Computed values

HSE run on Ge9Si (space group R3m) finished: calculated smallest direct gap = 0.919 eV
GW (G0W0@PBE) run on SnGe3S4 (space group Pm) finished: calculated smallest direct gap = 1.561 eV; vs lab value: Ge0.75Sn0.25S (Pnma): smallest direct gap 1.43 eV (nanostructure, diffuse reflectance)